| compound | space group | case | functional | remark | result | experiment |
|---|---|---|---|---|---|---|
| orthorhombic intermetallic PtSn4 | Ccce, #68 | uniaxial strain ∥ [100]: +0.5% | HSE06 | - | volume per atom 23.7 A^3/atom | unstrained PtSn4 (Ccce): volume = 23.39 Å³/atom (diffraction) |
| monoclinic tin platinum sulfide (SnPt3S8) | C2/m, #12 | under biaxial strain of -2.4% in the (100) plane | rev-vdW-DF2 | - | elastic strain energy 13.14 meV per atom; mean in-plane stress σ∥ (positive = tensile) -4.473 GPa | - |
| cubic chromium zinc selenide (CrZn3Se4) | P-43m, #215 | ferromagnetic order | LDA | - | theoretical band gap 0.00 eV | - |
| triclinic C26H17F2NO4 | P-1, #2 | P = 2 GPa | rVV10 | without LO-TO splitting | highest Γ-point phonon frequency 3181 cm^-1 | - |
| orthorhombic ordered Cu2Cd0.5Hg0.5SnSe2Te2 | Amm2, #38 | - | PET-OMat-S (machine-learned potential) | without LO-TO splitting | highest Γ-point phonon frequency 200 cm^-1 | - |
| MoF6 | P-31m | at 2 GPa | rev-vdW-DF2 | doubtful: two programs disagree under rev-vdW-DF2 | volume per atom 13.0 A^3/atom | MoF6 (Pnma) at ambient pressure: volume = 14.16 Å³/atom (diffraction) |
| PdAg | Fd-3m | - | r2SCAN | - | a 7.992 Å; theoretical density 11.15 g/cm³; mean nearest-neighbour distance 2.826 Å | - |
| polar orthorhombic zirconia | - | - | PBEsol | - | a 5.258 Å; cell parameter along the b axis 5.054 Å; c-axis length 5.073 Å; theoretical density 6.070 g/cm³; mean nearest-neighbour distance 2.068 Å; closest interatomic contact involving zirconium 2.037 Å | a = 5.26, b = 5.068, c = 5.077 Å (diffraction, on the paper's own axes); ZrO2 (phase not stated): density = 6.1 g/cm³ (structural zirconia ceramic) |
| orthorhombic Tl2Al3P3S3 | Pmm2, #25 | - | PBEsol | - | E_form -0.38 eV/atom | - |
| Sr2IrPtSi2 | P-4m2 | - | mBEEF | - | density of states N(E) averaged over approximately EF ± 0.2 eV 0.277 states/eV per atom | - |
| In4GaAs3Sb2 | Imm2 | - | MACE-MPA-0 (machine-learned potential) | - | volume per atom 24.7 A^3/atom | - |
| orthorhombic intermetallic Ta3MnIr4 | Cmmm, #65 | - | PET-OMat-S (machine-learned potential) | without LO-TO splitting | highest Γ-point phonon frequency 216 cm^-1 | - |